DFT results

formula	symmetry	system	theory	remark	result	lab value
AlBN2(11-20) surface	No. 156	4.3 Å film	r²SCAN	-	electron affinity (EA) 2.71 eV	-
ZnMgF4(100) surface	No. 65	12.9 Å film	PET-MAD-S 1.6 (machine-learned potential)	-	surface energy per unit area 0.62 J/m^2	-
FeNiB2	Pmn21	(010) surface, 5.1 Å film	GGA-PBEsol	doubtful	avg. NN distance rNN 1.915 Å; slab thickness d between the centres of the outermost atoms 3.949 Å; shortest interatomic contact 1.811 Å	-
SrCd	Pm-3m	(110) surface, 16.9 Å film	WC	doubtful: it includes the strain energy of another functional's geometry	surface energy per unit area 0.60 J/m^2	-
InAlGaP3(11-20) surface	No. 156	9.9 Å film	GGA-PBE	-	ionization potential (IP) 5.40 eV	-
Mn3Ge	Pm-3m	(111) surface, 4.1 Å film	GGA-PBEsol	-	calculated energy gap 0.00 eV	bulk Mn3Ge (phase not stated): band gap = 0 eV (a metal, no gap)
SnZr3S8	No. 164	freestanding sheet, 1 layer	PBE+D3(BJ)	-	ionization potential (IP) 6.51 eV	-
Ni3Mg4	No. 12	-	MACE-MPA-0 (machine-learned potential)	-	lowest optical-branch frequency at the BZ center (negative for an imaginary mode) 28.91 cm⁻¹	-
SnTiO4	No. 31	-	GGA-PBEsol	-	volume 11.3 Å³/atom	-
ZnCdSSe(11-20) surface	No. 156	8.2 Å film	HSE06@PBE	-	calculated minimum direct band gap 2.634 eV	Cd0.5Zn0.5S0.5Se0.5 (wurtzite, P63mc): band gap = 2.45 eV (film, 300 K, optical transmission)
WMo	Cmme	-	PET-OMAD-S (machine-learned potential)	-	ΔEf 0.00 eV/atom	-
Re2YSiC	No. 63	-	GGA-PBEsol	-	volume 15.3 Å³/atom	-